formula	space group	system	method	remark	highest Γ-point phonon frequency [cm-1]	experiment
rock salt lanthanum monosulfide	-	-0.8% equibiaxial strain in (001)	PET-OMat-S (machine-learned potential)	without LO-TO splitting	262	-
NaCl-type lithium bromide	-	-	DFT (PBEsol)	without LO-TO splitting	180	LiBr (Fm-3m): highest zone-centre phonon = 171 cm⁻¹ (film, 295 K, far-infrared transmission minimum)
LaCu2	P6/mmm	at 5 GPa	DFT (PBEsol)	without LO-TO splitting	207	-
MoVC	P3m1	-	DFT (r2SCAN)	without LO-TO splitting	660	-
AlScIn2N4	R-3m	-	DFT (PBEsol)	without LO-TO splitting	633	-
In2AlAs3	P3m1	-	DFT (PBEsol)	without LO-TO splitting	349	-
rock-salt CaTe	Fm-3m	at 8 GPa	DFT (PBEsol)	without LO-TO splitting	215	-
cubic barium fluoride	Fm-3m	at 4 gigapascals	DFT (PBEsol)	without LO-TO splitting	268	BaF2 (fluorite, Fm-3m) at ambient pressure: highest zone-centre phonon = 240.9 cm⁻¹ (single crystal, 300 K, Raman spectroscopy)